DFT results

[DFT-r2SCAN] AlCa2Si in Amm2, #38, (010) face, 6.6-Å-thick slab: workfunction = 3.4 eV
[DFT (LDA)] CdS3SeZn3 in Cm, #8, (010) face, 5.9-Å-thick slab: calculated lowest direct band-gap energy E_dir = 2.212 eV
[DFT-PBEsol] CaAg2Sn in Pmmn: unit-cell edge length a = 4.885 Å, lattice parameter b = 6.604 Å, unit-cell edge length c = 5.241 Å
[PBEsol+DMFT] C3Ga2N3V8 in P-3m1, #164, Fe-for-Ga substitution (Fe_Ga), 16.7% Fe substitution: max. long-lived d moment (PM state) = 2.202 μB, largest instantaneous d-shell magnetic moment = 2.561 μB
[DFT-r2SCAN] LiNaSe2Zn in C2/m, #12, (110) face, 15.2-Å-thick slab: ionization energy = 5.3 eV
[r²SCAN+rVV10] PdRh2S4 in I41/amd, #141: density of states within about 0.4 eV of the Fermi energy = 0.572 states/eV per atom
[r²SCAN+rVV10] O3S in P21/c, #14, Nb-for-S substitution (Nb_S), 1 out of 8: total magnetic moment per cell = 1 μB, maximum spin magnetic moment on a single atom = 0.722 μB
[PET-OMat-S (machine-learned potential)] NbB in Fm-3m: cell volume per atom = 12 Å^3/atom; vs expt.: NbB (Cmcm): volume = 11.39 Å³/atom (diffraction)
[DFT-r2SCAN] TiV in P4/nmm, #129: E_f = 0.1 eV/atom
[DFT-r2SCAN] Cu3GaSc2 in R-3m, #166, Al-for-Ga substitution (Al_Ga), 1 out of 4: unit-cell edge length a = 5.092 Å, unit-cell edge length c = 12.26 Å, mean distance between the dopant and its 6 nearest neighbours = 2.505 Å, ΔV_atom/V_atom = 0.239 %
[DFT-r2SCAN] BaCuSn in P4/nmm, La substituting for Ba, 1 in 8: density of states within about 0.4 eV of the Fermi energy = 0.552 states/eV per atom
[AM05] Sr2Sn2SeS3 in Cm: CBM effective mass = 0.17 mₑ
[DFT-r2SCAN] Al5As4GaSb2 in P3m1, #156, neutral As vacancy (V_As) (site 3 of 4), supercell of 48 atoms: mean outward displacement of first-shell atoms from the defect site = -0.143 Å, max. displacement of host atoms = 0.438 Å
[DFT-PBEsol] CrMo2W in F-43m, #216, Sb-for-Cr substitution (Sb_Cr), 1 out of 8 (remark: doubtful): total magnetic moment per cell = 0.001 μB, maximum spin magnetic moment on a single atom = 0.000 μB
[DFT-r2SCAN] F6Ni2Sr in P-31m, #162, Fe-for-Ni substitution (Fe_Ni), 1 out of 6: total magnetic moment per cell = 14 μB, maximum spin magnetic moment on a single atom = 3.604 μB
[SOGGA] Fe9S4Se4 in I4/mmm, #139 (remark: doubtful): density of states within about 0.4 eV of the Fermi energy = 1.031 states/eV per atom, spin polarization P close to the Fermi level = -56.23 %, maximum spin magnetic moment on a single atom = 1.207 μB
[SevenNet-0 (machine-learned potential)] Ru4CuAl5 in P4/m (remark: without LO-TO splitting): maximum zone-center phonon frequency (no LO-TO splitting) = 352 cm-1
[DFT-PBEsol] Ti3MoC3N in R3m: E_f = -1.0 eV/atom
[DFT (LDA)] FePdSb4 in P21/c, #14, (010) face, 12.7-Å-thick slab: density of states within about 0.2 eV of the Fermi energy = 0.493 states/eV per atom
[PET-OMat-S (machine-learned potential)] Cd3HgMg2Te6 in P-4m2, #115, neutral Mg self-interstitial (Mg_i), 24-atom simulation cell, with respect to the elemental phases: energy of formation = -0.3 eV
[DFT-PBEsol] InLa2Ni2 in P4/mbm, #127, (100) face, 11.3-Å-thick slab: workfunction = 2.7 eV
[PET-OMat-S (machine-learned potential)] 1T-TaS2 in P-3m1, Ga substituting for Ta, 1 in 9 (remark: doubtful: it includes the strain energy of another functional's geometry): substitution energy E_sub = 2.1 eV
[DFT-HSE06] AgO4PtSc in Imma, #74, neutral O vacancy (V_O) (next to 1 Ag, 1 Pt and 2 Sc), 28-atom simulation cell, with respect to the elemental phases (remark: doubtful: it includes the strain energy of another functional's geometry): energy of formation = 2.5 eV
[DFT-HSE06] BCrO4 in I-4, #82, (100) face, 4.6-Å-thick slab: maximum spin magnetic moment on a single atom = 1.073 μB
[DFT-r2SCAN] AcHO2 in P21/m, #11, (010) face, 12.2-Å-thick slab: surface energy γ = 0.8 J/m^2
[DFT-PBEsol] FePtSb2Ti2 in I-42d, #122 (remark: without LO-TO splitting): maximum zone-center phonon frequency (no LO-TO splitting) = 289 cm-1
[DFT-r2SCAN] NaHSe in Ama2, neutral Na vacancy, 24-atom cell: calculated largest spacing between adjacent energy levels near the Fermi level = 2.972 eV, calculated occupied-unoccupied gap = 0.000 eV
[DFT (LDA)] HfNi9Si2 in P4/mmm, #123, neutral Hf vacancy (V_Hf), supercell of 48 atoms: density of states within about 0.4 eV of the Fermi energy = 0.817 states/eV per atom
[WC] C3Nb2Ti2 in C2/m, #12, (001) face, 5.3-Å-thick slab: workfunction = 3.5 eV
[DFT-r2SCAN] As2PRb6Tl3 in C2, #5: hole conductivity effective mass (directional harmonic mean) = 0.770 mₑ, Hill shear modulus = 7.05 GPa, E_VRH = 18.46 GPa, formation energy referenced to the Amm2 phases of Rb2TlAs and Rb2TlP = 0.190 meV atom⁻¹, Hill-averaged Poisson ratio = 0.308, longitudinal sound speed in the polycrystalline material = 2.356 km s⁻¹
[DFT-HSE06] BaSrBi2Cu2S6 in Amm2: photon energy at which the absorption coefficient reaches 10 μm⁻¹ = 3.003 eV, optical reflectance for 589 nm light = 24.74 %, real part of the complex refractive index at 589 nm = 2.979, absorption index k at 589 nm = 0.000, real part of the complex refractive index at 193 nm = 1.995, absorption index k at 193 nm = 2.475
[DFT-HSE06] LaScAl4 in C2/m, neutral Sc vacancy, 36-atom cell, from the pure elements (remark: doubtful: it includes the strain energy of another functional's geometry): energy of formation = 1.6 eV